Formula & Space group & System & Theory & Remark & Result & expt. \\
\hline
V3GeN & No. 63 & at 2.5 gigapascals & PET-MAD-S 1.6 (machine-learned potential) & - & atomic volume 12 Å^3/atom & - \\
GaAlAsSb & No. 156 & - & SevenNet-0+D3(BJ) (machine-learned potential) & - & C44 15.46 GPa; VRH Poisson's ratio 0.344; estimated Vickers hardness (empirical correlation) 2.952 GPa; longitudinal sound speed in the polycrystalline material 4.161 km s⁻¹; transverse elastic wave velocity in the polycrystal 2.030 km s⁻¹; Debye temperature from elastic constants 230.1 K & - \\
MnCoSn2 & No. 225 & (111) biaxial strain, ε = -2.4% & LAK & not the ground state & net magnetization 0.9 Bohr magnetons per atom & - \\
hexagonal BaTiO3 & No. 194 & +2% strain along the [1-100] axis, no transverse cell relaxation & HSE06+D3(BJ)-ATM & - & computed min. direct gap 3.204 eV & unstrained BaTiO3 (tetragonal, P4mm): smallest direct gap 3.13 eV (single crystal, 298 K, from k^2 extrapolation, optical absorption edge) \\
GeSb2STe3 & - & free-standing 2D crystal, +1.6% uniaxial strain along the shortest lattice vector, other dimensions fixed & r2SCAN & doubtful & ionisation energy 4.6 eV & - \\
rock-salt VO & No. 225 & - & r2SCAN & without LO-TO splitting & highest optical phonon frequency at Γ 316 cm-1 & - \\
IrCoSi2 & No. 4 & uniaxial [100] strain of +1% & PBEsol & - & distance from cobalt to the furthest atom in its first coordination sphere 2.887 Å; average transverse strain -0.367 % & - \\
Ba8Sb4OH2 & No. 139 & - & MACE-MPA-0 (machine-learned potential) & - & atomic volume 35 Å^3/atom & - \\
SbInNi2O6 & No. 146 & biaxially strained by +3% in the (0001) plane, cell otherwise fixed & PBEsol & - & net magnetization 0.0 Bohr magnetons per atom & - \\
CoCu & No. 156 & (0001) biaxial strain, ε = +1.5% & PBE & - & net magnetization 0.8 Bohr magnetons per atom & - \\
antifluorite Na2O & - & uniaxial [111] strain of +2.4% & B3LYP & - & computed Eg 3.6 eV & - \\
β-MoGe2 & No. 139 & (001) biaxial strain, ε = +1% & PET-OMat-S (machine-learned potential) & - & atomic volume 16 Å^3/atom & unstrained MoGe2 (Pnma): volume 15.65 Å³/atom (diffraction) \\
HfMoS2Te2 & No. 156 & - & LDA & - & formation energy -0.8 eV/atom & - \\
Y2O3 & No. 167 & - & LDA & - & softest optical mode frequency at q = 0 (negative if unstable) 160.3 cm-1 & - \\
Ga3AsSb2 & No. 156 & - & LDA & - & DOS near EF (about ±0.2 eV) 0.030 states/eV per atom & - \\
HfVO4 & Pc & -3% biaxial strain in the (001) plane & r2SCAN & - & atomic volume 10 Å^3/atom & - \\
HgZn3S3Se & No. 156 & - & HSE06 & - & computed Eg 2.0 eV & - \\
stannite Cu2ZnSiS4 & I-42m & - & MACE-MPA-0 (machine-learned potential) & without LO-TO splitting & highest optical phonon frequency at Γ 459 cm-1 & - \\
Ba3Au2 & No. 148 & - & PBE+D3 & - & computed Eg 0.0 eV & - \\
Ge4STe3 & No. 6 & biaxially strained by +4.5% in the (010) plane, cell otherwise fixed & LDA & doubtful & strain energy Es 24.99 meV per atom & - \\
rock-salt CaTe & No. 225 & - & PET-OMat-S (machine-learned potential) & - & longitudinal sound speed in the polycrystalline material 4.058 km s⁻¹; transverse elastic wave velocity in the polycrystal 2.353 km s⁻¹; Debye temperature from elastic constants 243.0 K & - \\
HfTi3Si4 & No. 47 & uniaxial [001] strain of -0.75% & MACE-MPA-0 (machine-learned potential) & - & atomic volume 15 Å^3/atom & - \\
W3MoO12 & No. 123 & at 9 gigapascals & PET-OMat-S (machine-learned potential) & - & atomic volume 14 Å^3/atom & - \\
Sn2SSe3 & No. 164 & at 1.5 gigapascals & r²SCAN+D3(BJ) & - & hole eff. mass (directional harmonic avg.) 0.696 m_0 & - \\